DFT results

LaAuSi in I4_1md by SevenNet-0 (machine-learned potential) => elastic tensor component C44 20.81 GPa, Poisson's ratio νH in the Hill approximation 0.392, speed of sound (longitudinal, polycrystalline) 3.692 km/s, isotropic aggregate VS 1.556 km/s, θD from elastic constants 182.9 K
V in Im-3m by DFT-PBEsol => elastic tensor component C44 20.53 GPa, temperature of fusion (T_fus) 2227 K, Poisson's ratio νH in the Hill approximation 0.416, speed of sound (longitudinal, polycrystalline) 6.123 km/s, isotropic aggregate VS 2.320 km/s, θD from elastic constants 333.6 K [experiment: C44 = 42.6 GPa (single crystal, 300 K), melting point = 2173 K (bcc), Poisson's ratio = 0.365 (isotropic), longitudinal speed of sound = 6 km/s (polycrystal, 293 K), transverse speed of sound = 2.78 km/s (polycrystal, 293 K), Debye temperature = 399 K]
AgS in F-43m by PBE+D3(BJ) => elastic tensor component C44 5.61 GPa, Poisson's ratio νH in the Hill approximation 0.485, speed of sound (longitudinal, polycrystalline) 3.665 km/s, isotropic aggregate VS 0.619 km/s, θD from elastic constants 74.80 K
SnCSi14 in P-42m by GFN1-xTB (tight binding) => elastic tensor component C44 57.84 GPa
HfZrNi2Al2 in P-62m by PET-OMat-S (machine-learned potential) => elastic tensor component C44 94.21 GPa, Poisson's ratio νH in the Hill approximation 0.306, speed of sound (longitudinal, polycrystalline) 5.247 km/s, isotropic aggregate VS 2.774 km/s, θD from elastic constants 367.7 K
TaNb3C3 in R3m by MACE-MPA-0 (machine-learned potential) => elastic tensor component C44 30.68 GPa
In2AlSb2As in P3m1 by DFT-PBEsol => elastic tensor component C44 21.36 GPa, Poisson's ratio νH in the Hill approximation 0.293, empirical-model Hv 3.613 GPa, speed of sound (longitudinal, polycrystalline) 3.962 km/s, isotropic aggregate VS 2.145 km/s, θD from elastic constants 227.8 K
Ru8GeSi7 in R3 by SevenNet-l3i5 (machine-learned potential) => elastic tensor component C44 48.61 GPa, Poisson's ratio νH in the Hill approximation 0.311, speed of sound (longitudinal, polycrystalline) 4.898 km/s, isotropic aggregate VS 2.563 km/s, θD from elastic constants 358.1 K
InGa3Se3S in P3m1 by PET-MAD-S 1.6+D3(BJ) (machine-learned potential) => elastic tensor component C44 9.91 GPa
B1 ZrN by LAK => elastic tensor component C44 118.7 GPa, Poisson's ratio νH in the Hill approximation 0.253, speed of sound (longitudinal, polycrystalline) 7.971 km/s, isotropic aggregate VS 4.585 km/s, θD from elastic constants 655.6 K [experiment: C44 = 138 GPa (295 K, neutron scattering), Poisson's ratio = 0.25, Debye temperature = 515 K (calorimetric, heat capacity)]
body-centered tetragonal In by DFT (r2SCAN) => elastic tensor component C44 9.58 GPa [experiment: C44 = 6.51 GPa (tetragonal, single crystal, 300 K, adiabatic)]
Y2GaAl3N6 in P3m1 by PET-OMAD-S+D3(BJ) (machine-learned potential) => elastic tensor component C44 108.3 GPa, Poisson's ratio νH in the Hill approximation 0.252, speed of sound (longitudinal, polycrystalline) 8.200 km/s, isotropic aggregate VS 4.720 km/s, θD from elastic constants 719.5 K
YAlN2 in R-3m by PET-OMat-S (machine-learned potential) => elastic tensor component C44 94.45 GPa
InBPSb in R3m by PET-OMat-S (machine-learned potential) => elastic tensor component C44 34.45 GPa, Poisson's ratio νH in the Hill approximation 0.244, empirical-model Hv 6.323 GPa, speed of sound (longitudinal, polycrystalline) 4.883 km/s, isotropic aggregate VS 2.842 km/s, θD from elastic constants 333.6 K
Cd3S2Se in P3m1, under 3 GPa pressure by Stillinger-Weber (force field) => elastic tensor component C44 37.32 GPa, Poisson's ratio νH in the Hill approximation 0.251, speed of sound (longitudinal, polycrystalline) 4.701 km/s, isotropic aggregate VS 2.712 km/s, θD from elastic constants 308.5 K
AuZnGa in F-43m by DFT (LDA) => elastic tensor component C44 16.40 GPa, Poisson's ratio νH in the Hill approximation 0.452, speed of sound (longitudinal, polycrystalline) 3.457 km/s, isotropic aggregate VS 1.020 km/s, θD from elastic constants 132.9 K
PbCdS2 in P4/mmm, with the lattice vectors of SnCdS2 by MACE-MPA-0 (machine-learned potential) => elastic tensor component C44 19.17 GPa, Poisson's ratio νH in the Hill approximation 0.317, speed of sound (longitudinal, polycrystalline) 3.932 km/s, isotropic aggregate VS 2.037 km/s, θD from elastic constants 239.1 K
Ga2AlP2Sb in P3m1 by PET-OMat-S (machine-learned potential) => elastic tensor component C44 32.22 GPa
Pb2BiTaO6 in R-3 by MACE-MPA-0 (machine-learned potential) => elastic tensor component C44 41.52 GPa, Poisson's ratio νH in the Hill approximation 0.345, speed of sound (longitudinal, polycrystalline) 3.919 km/s, isotropic aggregate VS 1.909 km/s, θD from elastic constants 255.4 K
BeZnS2 in R-3m by SevenNet-0 (machine-learned potential) => elastic tensor component C44 14.67 GPa, Poisson's ratio νH in the Hill approximation 0.305, speed of sound (longitudinal, polycrystalline) 5.728 km/s, isotropic aggregate VS 3.035 km/s, θD from elastic constants 415.0 K
wurtzite InAs by DFT-PBE => elastic tensor component C44 20.37 GPa, Poisson's ratio νH in the Hill approximation 0.284, empirical-model Hv 3.676 GPa, speed of sound (longitudinal, polycrystalline) 3.898 km/s, isotropic aggregate VS 2.140 km/s, θD from elastic constants 229.5 K [experiment: InAs (F-43m): Poisson's ratio = 0.282 (isotropic average of measured elastic constants), longitudinal speed of sound = 4.28 km/s, transverse speed of sound = 2.35 km/s; InAs (sphalerite, F-43m): Vickers hardness = 3.3 GPa; InAs (zinc blende, F-43m): Debye temperature = 247 K]
Bi5SbTe6 in P3m1 by GFN1-xTB (tight binding) => elastic tensor component C44 33.68 GPa, Poisson's ratio νH in the Hill approximation 0.348
MnPtNi6 in P4/mmm by SevenNet-l3i5 (machine-learned potential) => elastic tensor component C44 101.9 GPa
Mg2ZrSnO6 in P4/mmm by MACE-MPA-0 (machine-learned potential) => elastic tensor component C44 41.29 GPa
rock-salt SnAs by r2SCAN+D3(BJ) => elastic tensor component C44 28.31 GPa
TiCrC2 in R-3m by MACE-MPA-0 (machine-learned potential) => elastic tensor component C44 198.1 GPa, Poisson's ratio νH in the Hill approximation 0.247, speed of sound (longitudinal, polycrystalline) 9.303 km/s, isotropic aggregate VS 5.389 km/s, θD from elastic constants 859.1 K
Ir2NiCu in P-6m2 by SevenNet-0 (machine-learned potential) => elastic tensor component C44 48.06 GPa, Poisson's ratio νH in the Hill approximation 0.377, speed of sound (longitudinal, polycrystalline) 4.414 km/s, isotropic aggregate VS 1.964 km/s, θD from elastic constants 280.2 K
AgCuAl2 in P3m1 by SevenNet-0 (machine-learned potential) => elastic tensor component C44 32.33 GPa, Poisson's ratio νH in the Hill approximation 0.376, speed of sound (longitudinal, polycrystalline) 4.780 km/s, isotropic aggregate VS 2.135 km/s, θD from elastic constants 288.3 K
Sn5Si3 in P3m1 by GFN1-xTB (tight binding) => elastic tensor component C44 14.48 GPa
Cd2HfGeO6 in R3 by PET-OMat-S (machine-learned potential) => elastic tensor component C44 78.57 GPa
In5Ga3Te8 in P3m1 by MACE-MPA-0+D3(BJ) (machine-learned potential) => elastic tensor component C44 10.36 GPa, Poisson's ratio νH in the Hill approximation 0.238
Hf2TiN2O in I4/mmm by SevenNet-l3i5 (machine-learned potential) => elastic tensor component C44 49.73 GPa, Poisson's ratio νH in the Hill approximation 0.347, speed of sound (longitudinal, polycrystalline) 5.636 km/s, isotropic aggregate VS 2.730 km/s, θD from elastic constants 409.6 K